Computed values

Mg1 O6 Sn5 (space group Cm)
functional: r2SCAN meta-GGA
remark: doubtful: it includes the strain energy of another functional's geometry
ΔHf: -1.61 eV per atom

Cr2 O1 Se1 (space group R-3m)
functional: DFT (PBEsol)
remark: not the ground state
ΔHf: -0.50 eV per atom

D024 HfPd3 (space group P63/mmc)
functional: DFT (PBEsol)
ΔHf: -0.90 eV per atom
experimental value: formation enthalpy -354 kJ/mol, or -0.917 eV per atom

Co3 Fe1 Pd2 (space group P3m1)
functional: DFT (PBEsol)
ΔHf: 0.09 eV per atom

Al1 K1 O6 Zr2 (space group P4/mmm)
functional: SCAN
remark: doubtful: it includes the strain energy of another functional's geometry
ΔHf: -2.63 eV per atom

ordered Ba0.5Sr0.5NbO3 (space group P4/mmm)
functional: MS2
remark: doubtful: it includes the strain energy of another functional's geometry
ΔHf: -3.03 eV per atom

GeSnPCl (space group R3m)
functional: DFT (PBE)
remark: doubtful: it includes the strain energy of another functional's geometry
ΔHf: -0.25 eV per atom

Mg5 O6 Zn1 (space group Cmmm)
functional: r2SCAN meta-GGA
ΔHf: -2.80 eV per atom

Al1 Ga1 In1 N3 (space group Cc)
functional: vdW-DF2
ΔHf: -0.78 eV per atom

Hg2 S1 Te2 Zn1 (space group P3m1)
functional: MACE-MPA-0+D3(BJ) (machine-learned potential)
ΔHf: -0.18 eV per atom

Al1 Ga2 S6 Sc1 (space group R3)
functional: DFT (PBEsol)
ΔHf: -1.01 eV per atom

B1 In1 N4 Sc2 (space group P3m1)
functional: PET-OMAD-S (machine-learned potential)
ΔHf: -0.79 eV per atom